{"formula": "lutetium scandate", "sg": "C2/m", "xc": "DFT (PBE)", "ΔE_f [eV per atom]": -3.5}
{"formula": "Ga4NPAs2", "sg": "Pmm2", "xc": "GFN1-xTB (tight binding)", "remark": "doubtful: it relaxed to a cell whose proportions differ from the given one's by over 8%", "volume per atom [A^3/atom]": 26}
{"formula": "Sc2AgSnN4", "sg": "P-6m2", "xc": "DFT-LDA", "remark": "doubtful: it includes the strain energy of another functional's geometry", "ΔE_f [eV per atom]": -0.8}
{"formula": "GeSiCSn", "sg": "Pmm2", "case": "at 8 GPa", "xc": "rev-vdW-DF2", "volume per atom [A^3/atom]": 17}
{"formula": "Gd5Re2C7", "sg": "Cmmm", "xc": "PBE+U", "volume per atom [A^3/atom]": 15}
{"formula": "In4SbBi3", "sg": "Amm2", "case": "uniaxially strained by -0.8% along [010]", "xc": "DFT (PBEsol)", "electronic DOS in a window of about ±0.2 eV centered on the Fermi energy [states/eV per atom]": 0.280, "strain energy per atom [meV per atom]": 0.186, "uniaxial stress σ (positive in tension) [GPa]": -0.189}
{"formula": "body-centered tetragonal indium", "xc": "DFT (PBEsol)", "electronic DOS in a window of about ±0.2 eV centered on the Fermi energy [states/eV per atom]": 0.448, "⟨v_F⟩ [10⁵ m/s]": 15.11, "elastic stiffness constant C11 [GPa]": 53.15, "elastic stiffness constant C12 [GPa]": 38.86, "elastic stiffness constant C13 [GPa]": 42.41, "elastic stiffness constant C33 [GPa]": 49.09, "expt.": "C11 44.5 GPa (single crystal, 293 K), C12 40 GPa (single crystal), C13 40.5 GPa (single crystal, 293 K), C33 44.4 GPa (single crystal, 293 K)"}
{"formula": "Sn2SeTe", "sg": "P4/mmm", "xc": "DFT (PBEsol)", "remark": "without LO-TO splitting", "highest phonon wavenumber at q = 0 (without LO–TO splitting) [cm^-1]": 95}
{"formula": "CoPb", "sg": "Pm-3m", "xc": "DFT (PBEsol)", "ΔE_f [eV per atom]": 0.6}
{"formula": "NaLi3S2", "sg": "Fd-3m", "xc": "DFT-LDA", "ΔE_f [eV per atom]": -1.3}
{"formula": "ZnN2O6", "sg": "Pa-3", "case": "+3% uniaxial strain along [111], other dimensions held", "xc": "PET-MAD-S 1.6+D3(BJ) (machine-learned potential)", "strain energy per atom [meV per atom]": 2.450, "uniaxial stress σ (positive in tension) [GPa]": 2.263}
{"formula": "NaAlTe2", "sg": "P3m1", "xc": "BLYP", "volume per atom [A^3/atom]": 38}
{"formula": "Mg2PrFeIn2", "sg": "P-62m", "xc": "DFT (PBE)", "ΔE_f [eV per atom]": -0.1}
{"formula": "YPd3Ge", "sg": "P4mm", "xc": "DFT (PBE)", "volume per atom [A^3/atom]": 19}
{"formula": "GaBNAs", "sg": "P-6m2", "xc": "r2SCAN+D3(BJ)", "ΔE_f [eV per atom]": 0.1}
{"formula": "nickel chromate", "sg": "Cmcm", "case": "uniaxially strained by +1% along [100]", "xc": "DFT (r2SCAN)", "volume per atom [A^3/atom]": 11, "expt.": "unstrained NiCrO4 (Cmcm): volume 11.51 Å³/atom (diffraction)"}
{"formula": "SnSiWO6", "sg": "R3", "xc": "rev-vdW-DF2", "ΔE_f [eV per atom]": -2.1}
{"formula": "Ca2Au2Pb", "sg": "P4/mbm", "case": "uniaxially strained by -1% along [110]", "xc": "DFT (r2SCAN)", "⟨ε_⊥⟩ [%]": 0.324}
{"formula": "GeSiO4", "sg": "Cmmm", "case": "(100) biaxial strain, ε = +2%", "xc": "DFT (PBEsol)", "a [Å]": 6.020, "b [Å]": 6.252, "c-axis length [Å]": 2.841, "crystal density [g/cm³]": 5.116, "mean nearest-neighbour distance [Å]": 1.818, "smallest first-neighbour distance of silicon [Å]": 1.792}
{"formula": "SrTaNb2O6", "sg": "Amm2", "case": "uniaxially strained by -0.8% along [001]", "xc": "DFT (PBE)", "electronic DOS in a window of about ±0.2 eV centered on the Fermi energy [states/eV per atom]": 0.307}
{"formula": "SiGe7", "sg": "P-43m", "case": "+2% biaxial strain parallel to (110), zero out-of-plane strain", "xc": "hybrid DFT (HSE06)", "remark": "doubtful: the step to a band edge, which was taken from another method's bands, may not hold here", "theoretical band gap [eV]": 0.4}
{"formula": "SrCaO2", "sg": "P-6m2", "case": "uniaxially strained by +2% along [1-100], zero transverse strain", "xc": "WC", "hole effective mass m_h* harmonically averaged over directions [m₀]": 0.801}
{"formula": "LaLuAl2O6", "sg": "Fm-3m", "case": "fixed LaBiAl2O6 cell", "xc": "DFT (PBEsol)", "mean nearest-neighbour distance [Å]": 2.037, "average Lu-site bond length (12 nearest neighbors) [Å]": 2.661}
{"formula": "CoVBiO6", "sg": "P42nm", "xc": "PBE+U", "largest single-site spin moment (m_max) [μ_B]": 3.090}